* Mg2CoSn [P63/mmc], (0001) surface plane, 8.6 Å film: N12 (remark: doubtful: it includes the strain energy of another functional's geometry) surface energy 1.08 J/m^2
* TaSiP, slab model of the (100) surface, about 8 Å thick (on the ordered crystal's own axes), with V for the outermost Ta: GGA-PBEsol net magnetic moment μ 0.06 μB per atom
* Fe3Ir, slab model of the (100) surface, about 8 Å thick ({0001} on the underlying hexagonal axes), with Mn for the outermost Fe: GGA-PBEsol (remark: doubtful) DOS near E_F (about ±0.2 eV) 1.170 states/eV per atom, near-E_F spin polarization -9.83 %, maximum local spin moment 2.485 μ_B
* Mn2CoO6, neutral antisite Co on the Mn sublattice (CoMn) in a sheet, 27-atom cell: HSE (remark: not the ground state; doubtful: two programs disagree under PBEsol) net spin magnetic moment per cell 19 μ_B
* PtSe2Br2 [C2/m], sheet, 1 layer: evGW0@r²SCAN theoretical bandgap energy 2.08 eV
* Ba3SiO5 [I4/mcm]: DSH theoretical widest band gap in the vicinity of the Fermi level 6.555 eV, theoretical energy gap between occupied and unoccupied states 6.555 eV
* Ca2ScRh7P3 [I-4m2], neutral Ca vacancy (VCa), 26-atom cell, from the pure elements: MACE-MPA-0 (machine-learned potential) E_form 3.62 eV
* BaSrZnWO6 [F-43m], neutral Ba vacancy (VBa), 40-atom cell: HSE (remark: doubtful: the run may have ended in a false, metastable or unconverged electronic or spin state) theoretical widest band gap in the vicinity of the Fermi level 4.263 eV, theoretical energy gap between occupied and unoccupied states 0.000 eV, maximum local spin moment 0.125 μ_B [expt.: undoped BaSrZnWO6 (Fm-3m): band gap = 3.5 eV (powder, 295 K, diffuse reflectance)]